DFT results

ordered Ge₀.₅Si₀.₅O₂ in Cmmm by PET-OMat-S (machine-learned potential) (remark: without LO-TO splitting) => maximum zone-center phonon frequency (no LO-TO splitting) 839 cm-1
Li₆SbBi in R-3m, -0.5% biaxial strain in the (0001) plane by DFT-PBEsol (remark: without LO-TO splitting) => maximum zone-center phonon frequency (no LO-TO splitting) 411 cm-1
ordered KAgSe₀.₅Te₀.₅ in P4mm, +2.4% uniaxial strain along [001], other dimensions held by PET-OMat-S+D3(BJ) (machine-learned potential) (remark: without LO-TO splitting) => maximum zone-center phonon frequency (no LO-TO splitting) 143 cm-1
LaAu in Cmcm, +1% biaxial strain in the (001) plane, other dimensions held by DFT-PBEsol (remark: without LO-TO splitting) => maximum zone-center phonon frequency (no LO-TO splitting) 118 cm-1
AuZn3 in Pm-3m by DFT-PBE (remark: without LO-TO splitting) => maximum zone-center phonon frequency (no LO-TO splitting) 166 cm-1
Pb2TiSiO6 in P4/mmm by SevenNet-l3i5 (machine-learned potential) (remark: without LO-TO splitting) => maximum zone-center phonon frequency (no LO-TO splitting) 715 cm-1
Sr₂HfTaO₆ in I4/m by MACE-MPA-0 (machine-learned potential) (remark: without LO-TO splitting) => maximum zone-center phonon frequency (no LO-TO splitting) 695 cm-1
In₃AsSb₂ in I-4m2, +1.5% biaxial strain in the (001) plane by DFT-PBEsol (remark: without LO-TO splitting) => maximum zone-center phonon frequency (no LO-TO splitting) 189 cm-1
Si3Ge5 in P-43m by PET-OMat-S (machine-learned potential) (remark: without LO-TO splitting) => maximum zone-center phonon frequency (no LO-TO splitting) 391 cm-1
WSSe, sheet, +1% biaxial strain in its plane by GFN1-xTB (tight binding) (remark: without LO-TO splitting) => maximum zone-center phonon frequency (no LO-TO splitting) 417 cm-1
rock-salt InAs in Fm-3m by GFN1-xTB (tight binding) (remark: without LO-TO splitting) => maximum zone-center phonon frequency (no LO-TO splitting) 208 cm-1; vs experiment: InAs (F-43m): highest zone-centre phonon = 217 cm⁻¹ (at room temperature, by Raman scattering)
ordered Zr₀.₅Ti₄.₅Ge₃ in Amm2 by PET-OMat-S (machine-learned potential) (remark: without LO-TO splitting) => maximum zone-center phonon frequency (no LO-TO splitting) 351 cm-1
cubic strontium titanate in Pm-3m, at 6 GPa by DFT-PBEsol (remark: without LO-TO splitting) => maximum zone-center phonon frequency (no LO-TO splitting) 570 cm-1; vs experiment: SrTiO3 (cubic perovskite, Pm-3m) at ambient pressure: highest zone-centre phonon = 546 cm⁻¹ (earlier experimental reports)
Cs4HfZrI12 in R-3m by DFT-PBEsol (remark: without LO-TO splitting) => maximum zone-center phonon frequency (no LO-TO splitting) 198 cm-1
MoSi2-type AlAu2 in I4/mmm, on the lattice of MnAu2 by PET-OMat-S (machine-learned potential) (remark: without LO-TO splitting) => maximum zone-center phonon frequency (no LO-TO splitting) 169 cm-1
HfS2 in P42/nmc by SevenNet-l3i5 (machine-learned potential) (remark: without LO-TO splitting) => maximum zone-center phonon frequency (no LO-TO splitting) 360 cm-1; vs experiment: HfS2 (P-3m1): highest zone-centre phonon = 336 cm⁻¹ (single crystal, Raman scattering)
hexagonal diamond silicon, +3.6% biaxial strain in the (0001) plane by DFT-PBEsol (remark: without LO-TO splitting) => maximum zone-center phonon frequency (no LO-TO splitting) 486 cm-1; vs experiment: unstrained Si (4-layer polytype, P63/mmc): highest zone-centre phonon = 516 cm⁻¹ (powder, Raman at room temperature)
PbBi₂TiO₆ in R3 by LDA+U (remark: without LO-TO splitting) => maximum zone-center phonon frequency (no LO-TO splitting) 610 cm-1
zinc blende indium nitride, -1.5% uniaxial strain along [110] by DFT-PBE (remark: without LO-TO splitting) => maximum zone-center phonon frequency (no LO-TO splitting) 445 cm-1; vs experiment: InN (F-43m): highest zone-centre phonon = 457 cm⁻¹ (film, Raman scattering)
ordered InSb₀.₇₅P₀.₂₅ in P-43m by optB88-vdW (remark: without LO-TO splitting) => maximum zone-center phonon frequency (no LO-TO splitting) 262 cm-1
GaAlO₃ in R32, +1.5% biaxial strain in the (0001) plane, other dimensions held by DFT-PBEsol (remark: without LO-TO splitting) => maximum zone-center phonon frequency (no LO-TO splitting) 670 cm-1
titanium aluminide in P-6m2, +1% biaxial strain in the (0001) plane by DFT-PBE (remark: without LO-TO splitting) => maximum zone-center phonon frequency (no LO-TO splitting) 338 cm-1
Sr2ZrTiO6 in I4/m by DFT-PBEsol (remark: without LO-TO splitting) => maximum zone-center phonon frequency (no LO-TO splitting) 807 cm-1
LaAgO2 in R-3m, -1% uniaxial strain along [0001] by DFT (LDA) (remark: without LO-TO splitting) => maximum zone-center phonon frequency (no LO-TO splitting) 614 cm-1
Fe₂Co₃Pt₃ in R-3m by EAM (force field) (remark: without LO-TO splitting) => maximum zone-center phonon frequency (no LO-TO splitting) 278 cm-1
ordered Si₀.₅Ge₀.₂₅Sn₀.₂₅ in P-4m2 by DFT (LDA) (remark: without LO-TO splitting) => maximum zone-center phonon frequency (no LO-TO splitting) 381 cm-1
TaOs₂Al in Fm-3m, on the lattice of VOs2Al by DFT-PBEsol (remark: without LO-TO splitting) => maximum zone-center phonon frequency (no LO-TO splitting) 369 cm-1
2H-silicon carbide in P6₃mc, +1.5% biaxial strain in the (0001) plane, other dimensions held by DFT-r2SCAN (remark: without LO-TO splitting) => maximum zone-center phonon frequency (no LO-TO splitting) 828 cm-1; vs experiment: unstrained SiC (3C (zinc blende), F-43m): highest zone-centre phonon = 797.5 cm⁻¹ (292 K, FTIR reflectance)
beta-NiMn, +2% biaxial strain in the (001) plane, other dimensions held by DFT-PBE (remark: without LO-TO splitting) => maximum zone-center phonon frequency (no LO-TO splitting) 227 cm-1
SnSSe, sheet, +1% biaxial strain in its plane by DFT-PBEsol (remark: without LO-TO splitting) => maximum zone-center phonon frequency (no LO-TO splitting) 319 cm-1
BeCd₃S₂Se₂ in P3m1 by DFT-PBEsol (remark: without LO-TO splitting) => maximum zone-center phonon frequency (no LO-TO splitting) 575 cm-1
HfTaSi₂ in Pmmm by PET-OMat-S (machine-learned potential) (remark: without LO-TO splitting) => maximum zone-center phonon frequency (no LO-TO splitting) 370 cm-1